First-principles data

Calculations on the (001) surface plane of UPb$_2$TeO$_8$ (P2$_1$/c, No. 14) (7.9 Å thick layer) with HISS yield a calculated E$_{gap}$ of 4.45 eV. With PBEsol, we obtain for the V$_{Ir}^{×}$ defect (site 1 of 3) in YIr$_3$ (C2/m, No. 12) (Y-rich environment, 36 atoms per supercell) an E$_{form}$ of 1.20 eV. With HSE06, we obtain for the As$_{Sb}$ defect in TiCu$_2$Sb (P4/mmm, No. 123) (1 of 8 replaced) a density of states within about 0.4 eV of the Fermi energy of 0.349 states/eV per atom. Calculations on a sheet of UB2O6 (C2) (2 layers) with rVV10 yield a calculated E$_g$^dir of 2.436 eV. Calculations on Pd substituting for Au in Au2Zn3 (P-3m1) (1 in 18) with r2SCAN yield a substitution energy E$_{sub}$ of -0.43 eV. Calculations on Cu substituting for Pd in L12 FePd3 (Pm-3m) (1 in 24) with PBEsol yield a lattice constant a of 3.818 Å, an average bond length at the dopant site (12 nearest neighbors) of 2.672 Å and a relative change in mean atomic volume of -0.651 %. With HSE12+SOC, we obtain for the (11-20) surface of Ba2PI (R-3m) (7.0 Å film) an electron affinity χ of 1.87 eV. Calculations on LiBa$_2$AgP$_2$ (P-6m2, No. 187) with HSE06 yield a heat of formation of -0.95 eV/atom. With r2SCAN, we obtain for the (001) surface plane of RuAl$_2$ (I4/mmm, No. 139) (8.4 Å thick layer) an average distance from each atom to its closest neighbor of 2.573 Å, a slab thickness between the outermost nuclei of 6.827 Å and a minimum nearest-neighbour distance of 2.568 Å. Calculations on the (11-20) surface plane of Mg$_2$InN (R-3m, No. 166) (6.4 Å thick layer) with HSE06 yield a WF of 3.63 eV. Calculations on the (010) surface plane of K$_2$BC$_3$N$_3$ (Fdd2, No. 43) (6.6 Å thick layer) with r2SCAN+rVV10 yield a calculated E$_g$^dir of 2.764 eV. With OFR2, we obtain for the Au$_{Ag}$ defect in Ni$_2$AgIn$_3$ (Cmmm, No. 65) (1 of 6 replaced) a density of states within about 0.4 eV of the Fermi energy of 0.462 states/eV per atom. With PET-OMat-S (machine-learned potential), we obtain for Sc3VIr12 (Im-3m) a heat of formation of -0.58 eV/atom. With vdW-DF3-opt2, we obtain for Nb substituting for Mo (site 6 of 7) in Ti3Mo13 (Amm2) (1 in 26) a density of states within about 0.4 eV of the Fermi energy of 0.652 states/eV per atom. Calculations on In2S3 (P-1) with HISS yield a calculated maximum bandgap in the neighbourhood of the Fermi energy of 2.720 eV and a calculated gap between the highest occupied and lowest unoccupied levels of 2.720 eV. Measurements on In2S3 (I41/amd) find a band gap of 2.12 eV (powder, optical characterisation). Calculations on Rb$_2$ZrClBr$_5$ (I4mm, No. 107) with DD-r2SCANH yield a calculated maximum bandgap in the neighbourhood of the Fermi energy of 5.318 eV and a calculated gap between the highest occupied and lowest unoccupied levels of 5.318 eV. Calculations on SrScSb (P4/nmm, No. 129) with r2SCAN+SOC yield a density of states within about 0.2 eV of the Fermi energy of 0.946 states/eV per atom. Calculations on the Te$_{Sn}^{×}$ defect in Tl$_2$MnSnTe$_4$ (I-42m, No. 121) (supercell size: 32 atoms) with PBEsol (remark: not the ground state) yield a net spin magnetic moment per cell of 19.92 Bohr magnetons and a maximum site-projected spin moment of 4.242 Bohr magnetons. With r2SCAN, we obtain for MoWB (P4/mbm) a heat of formation of -0.30 eV/atom. With PBEsol, we obtain for CoPdNi2 (P-6m2) a polycrystalline P-wave velocity of 5.715 km s⁻¹, an aggregate shear-wave velocity V$_S$ of 2.851 km s⁻¹ and a Debye temperature Θ$_D$ from the average sound velocity of 420.0 K. Calculations on the (10-10) surface plane of ScHf$_2$N$_3$ (P-3m1, No. 164) (5.5 Å thick layer) with HSE06 yield a density of states within about 0.2 eV of the Fermi energy of 0.237 states/eV per atom. With LDA, we obtain for the W$_{Sc}$ defect in ScZrTe (P4/nmm, No. 129) (1 of 8 replaced) a density of states within about 0.4 eV of the Fermi energy of 0.780 states/eV per atom. With r2SCAN, we obtain for Sr2Zn3InGe4 (P-4m2) a lattice constant a of 4.494 Å and a c lattice constant of 10.68 Å. Calculations on the (110) surface plane of zinc metavanadate (Amm2, No. 38) (5.6 Å thick layer) with vdW-DF-cx (remark: doubtful: it includes the strain energy of another functional's geometry) yield a surface formation energy of 0.51 J m-2. With HSE06, we obtain for ScIn3S6 (R3) a calculated maximum bandgap in the neighbourhood of the Fermi energy of 2.343 eV and a calculated gap between the highest occupied and lowest unoccupied levels of 2.343 eV. With rev-vdW-DF2, we obtain for a neutral H interstitial in PdF5 (C2/c) (36-atom cell, Pd-rich) (remark: doubtful: it includes the strain energy of another functional's geometry) an E$_{form}$ of -3.00 eV. Calculations on CsKLi$_2$Cd$_2$O$_4$ (Cm, No. 8) with PBEsol (remark: doubtful: two programs disagree under PBEsol) yield a hole effective mass (harmonic mean over directions) of 2.163 m_0. Calculations on the V$_{Si}^{×}$ defect (site 3 of 5) in Si$_5$C (P2/m, No. 10) (supercell size: 24 atoms) with HSE06 yield a density of states within about 0.4 eV of the Fermi energy of 0.129 states/eV per atom. Calculations on YbPd5 (P6/mmm) with SevenNet-0 (machine-learned potential) yield a Voigt–Reuss–Hill shear modulus of 42.08 GPa, a Young's modulus E in the Hill approximation of 113.3 GPa, an elastic tensor component C$_{11}$ of 168.3 GPa, an elastic tensor component C$_{12}$ of 90.86 GPa, an elastic tensor component C$_{13}$ of 90.11 GPa and an elastic tensor component C$_{33}$ of 242.6 GPa. Calculations on Fe$_2$Co$_7$Al$_3$ (Immm, No. 71) with PBEsol yield a crystallographic density D$_x$ of 7.569 g/cm³, an average distance from each atom to its closest neighbor of 2.428 Å, a lattice constant a of 3.965 Å, a unit-cell edge length b of 5.627 Å, a c lattice constant of 11.90 Å and a mean bond length at the Fe site for 8-fold coordination of 2.430 Å. Calculations on Mg$_5$ZnGe$_3$O$_{12}$ (P1, No. 1) with r2SCAN+D3(BJ)-ATM yield a mean high-frequency relative permittivity of 2.748 and a long-wavelength index of refraction (isotropic average) of 1.658. With HSE06, we obtain for the (110) surface plane of NbMo$_3$ (Fm-3m, No. 225) (6.7 Å thick layer) a calculated E$_{gap}$ of 0.00 eV.